Simulation summary

## ScHfC2 [P63/mmc]
PBEsol results
density of states within about 0.2 eV of the Fermi level: 0.472 states/eV per atom
shear modulus (Hill average): 110.7 GPa
Young's modulus (Hill average): 280.1 GPa
elastic constant C11: 332.0 GPa
elastic constant C12: 119.9 GPa
elastic constant C13: 154.5 GPa

## GaAl4AsSb4 [R3m]
PET-OMAD-S (machine-learned potential) results
formation energy: -0.1 eV per atom

## Mg3ZnO4 [P3m1], +2% uniaxial strain along [0001], other dimensions held
rigid-ion Morse (force field) results
energy relative to the unstrained cell: 2.722 meV/atom
uniaxial stress, positive in tension: 3.655 GPa

## Ga2Al2PBi3 [R3m]
PET-MAD-S 1.6 (machine-learned potential) results
bulk modulus: 48 GPa

## rhombohedral Zr2CrFe3 [R-3m]
r2SCAN+rVV10 results
remark: not the ground state
magnetic moment: 1.0 μB per atom

## purple plague (AuAl2)
PET-OMat-S (machine-learned potential) results
lowest optical phonon at the zone centre (negative if imaginary): 202.9 cm⁻¹

## rhombohedral SrAu6F8 [R-3]
r2SCAN results
formation energy: -1.2 eV per atom

## rhombohedral Hg3CdSSe3 [R3m]
r2SCAN results
formation energy: -0.2 eV per atom

## rhombohedral Rb2Na2HgAs2 [R-3m]
LDA results
volume: 33 Å³ per atom

## rhombohedral ScHfN2 [R-3m]
PBEsol results
elastic constant C13: 131.0 GPa
elastic constant C33: 464.6 GPa
elastic constant C44: 192.8 GPa
Drude plasma energy (mean over directions): 6.783 eV
Drude plasma energy (in the basal plane): 6.771 eV
Drude plasma energy (along c): 6.809 eV

## hexagonal HfAgIn [P6_3/mmc]
PBEsol results
bulk modulus: 115 GPa

## tetragonal GeSiO4 [I-4]
rSCAN results
calculated smallest direct gap: 5.484 eV

## monoclinic NaLaSeS [C2/m]
PBEsol results
hole mass (harmonic mean over directions): 0.783 m_e
shear modulus (Hill average): 22.64 GPa
Young's modulus (Hill average): 56.75 GPa
highest zone-centre vibration of the computed cell: 228.6 cm⁻¹
energy of mixing from NaLaSe2 and NaLaS2 in the R-3m structure: 5.012 meV/atom
Poisson's ratio (Hill average): 0.253

## Be3Hg2ZnS6 [P3m1], -2.4% biaxial strain in the (0001) plane
TASK results
calculated band gap: 0.7 eV

## cubic LiAgTe [F-43m]
LDA results
lowest optical phonon at the zone centre (negative if imaginary): 129.9 cm⁻¹

## CsLi2TeBr [I4mm]
PET-OMAD-S (machine-learned potential) results
elastic constant C44: 4.87 GPa
Poisson's ratio (Hill average): 0.261
longitudinal speed of sound in a polycrystal: 2.487 km/s
transverse speed of sound in a polycrystal: 1.413 km/s
elastic Debye temperature: 150.9 K

## trigonal Ru3TiAl2 [P-3m1]
LDA results
formation energy: -0.7 eV per atom

## monoclinic Cs2KTl3I6 [Cm]
HSE06 results
calculated band gap: 3.7 eV

## hexagonal WN [P-6m2]
PBEsol results
bulk modulus: 409 GPa
experimental value: bulk modulus = 383 GPa

## L12 TiPd3 [Pm-3m], +2% biaxial strain in the (001) plane
revTPSS results
density of states within about 0.2 eV of the Fermi level: 0.536 states/eV per atom
mean Fermi velocity: 2.125 10⁵ m/s
energy relative to the unstrained cell: 8.903 meV/atom
mean in-plane stress, positive in tension: 5.104 GPa

## BGaAl3As5 [Imm2]
LDA results
hole mass (harmonic mean over directions): 0.208 m_e

## orthorhombic Ti5Cu [Cmmm], on the lattice of V5Cu
HSE06 results
remark: without LO-TO splitting
highest zone-center phonon: 357 cm⁻¹

## orthorhombic Sr2GeO4 [Fddd]
PBEsol results
mean electronic relative permittivity: 3.303
long-wavelength refractive index (mean over directions): 1.817

## orthorhombic RhInSn [Ima2]
PBEsol results
mean distance from In to its 15 nearest neighbours: 3.215 Å

## ZnAl2O4 spinel, -1% biaxial strain in the (110) plane
HSE06 results
calculated band gap: 6.0 eV

## Hf2V3Co [R-3m], +1% uniaxial strain along [11-20]
PBEsol results
remark: without LO-TO splitting
highest zone-center phonon: 330 cm⁻¹

## TaTiMo10 [P-1]
PET-MAD-S 1.6 (machine-learned potential) results
volume: 16 Å³ per atom

## orthorhombic In2GaNAs2 [Imm2]
PET-OMAD-S (machine-learned potential) results
formation energy: 0.0 eV per atom

## cubic AgMgRhH6 [F-43m]
AM05 results
remark: without LO-TO splitting
highest zone-center phonon: 1957 cm⁻¹

## tetragonal AgHg2AlS4 [I-42m]
r2SCAN results
lowest optical phonon at the zone centre (negative if imaginary): 25.31 cm⁻¹

## SrMg2Ti2O7 [Imm2], -3% uniaxial strain along [100]
PBEsol results
energy relative to the unstrained cell: 6.846 meV/atom
uniaxial stress, positive in tension: -6.109 GPa

## TiHfTaGe6 [P2]
N12 results
density of states within about 0.2 eV of the Fermi level: 0.305 states/eV per atom